Computed values

## YAg2 in Fd-3m, no. 227, at the lattice parameters of Li2Y
DFT-LDA results
density of electronic states g(E) within roughly 0.2 eV on either side of the Fermi level: 0.863 states/eV per atom
Hill shear modulus: 12.89 GPa
E_VRH: 36.12 GPa
elastic stiffness constant C11: 83.86 GPa
elastic stiffness constant C12: 49.65 GPa
elastic stiffness constant C44: 10.65 GPa

## SbBiSeTe2, ultrathin sheet
DFT (PBE) results
remark: doubtful
EA: 4.51 eV

## Al2Fe in I4/mmm, no. 139, at the lattice parameters of RuAl2
DFT (PBE) results
remark: without LO-TO splitting
ω_max(Γ): 412 cm⁻¹

## PdPtSi2 in P2_1/m, no. 11
DFT (PBEsol) results
shortest Pt–neighbor distance in the first coordination shell: 2.429 Å
longest Pt–neighbour distance in the first coordination sphere: 2.913 Å

## IrRuSi4 in P4/mmm, no. 123, (110) biaxial strain, ε = +2%
DFT (PBE) results
volume: 15.5 Å3/atom

## ScGaO3 in R-3, no. 148, at the lattice parameters of GaAlO3
DFT (PBE) results
calculated minimum direct band gap: 4.925 eV

## YScIn2N4 in R-3m, -3% uniaxial strain along [11-20]
r2SCAN meta-GGA results
volume: 12.6 Å3/atom

## Si5CGe4 in Imm2, no. 44
GFN1-xTB (tight binding) results
elastic-constant Debye temperature TD: 421.0 K

## ReMoO6 in P4mm, on the lattice of WMoO6
SevenNet-l3i5 (machine-learned potential) results
Hill shear modulus: 60.56 GPa
E_VRH: 147.2 GPa
elastic stiffness constant C11: 272.4 GPa
elastic stiffness constant C12: 168.8 GPa
elastic stiffness constant C13: 46.26 GPa
elastic stiffness constant C33: 48.25 GPa

## Ag3LaBa2O7 in Pmmm, no. 47, at the lattice parameters of Ba2LaCu3O7
DFT (PBE) results
mean distance to the closest neighbouring atom: 2.143 Å
Ag-site bond distance averaged over the first neighbor shell: 2.024 Å

## α-elemental boron in R-3m, no. 166
DFT (PBEsol) results
wavenumber of the lowest-lying optical phonon at the Brillouin zone centre (negative if imaginary): 488.7 cm⁻¹

## Al4Se3S in P3m1, no. 156, at the lattice parameters of Ga4Se3S
HSE06 hybrid DFT results
calculated E_gap: 1.69 eV

## BaSrHf2O6 in P4/mmm, P4/mmm order with 67% unlike pairs
DFT (PBE) results
volume: 14.6 Å3/atom

## CaZrRh2In10 in Pmmm
DFT (PBE) results
density of electronic states g(E) within roughly 0.4 eV on either side of the Fermi level: 0.418 states/eV per atom

## SnSi5 in P2_1/m, no. 11, +2% biaxial (001) strain at constant perpendicular cell length
r2SCAN meta-GGA results
mean distance to the closest neighbouring atom: 2.408 Å
shortest Si–neighbor distance in the first coordination shell: 2.361 Å
longest Si–neighbour distance in the first coordination sphere: 2.623 Å

## phosphorus(III) chloride in R-3, no. 148, under 1 GPa pressure
HSE06@PBE results
calculated E_gap: 4.62 eV

## Ag2Cl in P-3m1, no. 164
PBE+SOC results
density of electronic states g(E) within roughly 0.2 eV on either side of the Fermi level: 0.160 states/eV per atom
average vF: 9.220 10⁵ m/s

## ZnMg in Fd-3m, no. 227
PET-OMat-S (machine-learned potential) results
remark: without LO-TO splitting
ω_max(Γ): 258 cm⁻¹

## MnFeTe2, sheet, +2% uniaxial strain in its plane, at right angles to a shortest lattice vector, other dimensions held
DFT (PBEsol) results
net magnetization: 0.95 μB per atom

## MoVSi4 in Cmmm, no. 65
RPBE results
density of electronic states g(E) within roughly 0.2 eV on either side of the Fermi level: 0.359 states/eV per atom

## bcc elemental barium
MACE-MPA-0 (machine-learned potential) results
volume: 62.4 Å3/atom
experiment: volume 62.50 Å³/atom (5 K, diffraction)

## Sn2LaKO6 in P4/mmm, no. 123
DFT (PBEsol) results
enthalpy of formation: -2.22 eV/atom

## WMoS4 in P-6m2, +1% uniaxial strain along [11-20]
PBE+D3(BJ) results
calculated minimum direct band gap: 1.500 eV
experiment: unstrained WMoS4 (alloy, P63/mmc): smallest direct gap 1.85 eV (photoluminescence)

## SiGeO4 in Cmmm
rigid-ion Morse (force field) results
remark: without LO-TO splitting
ω_max(Γ): 1003 cm⁻¹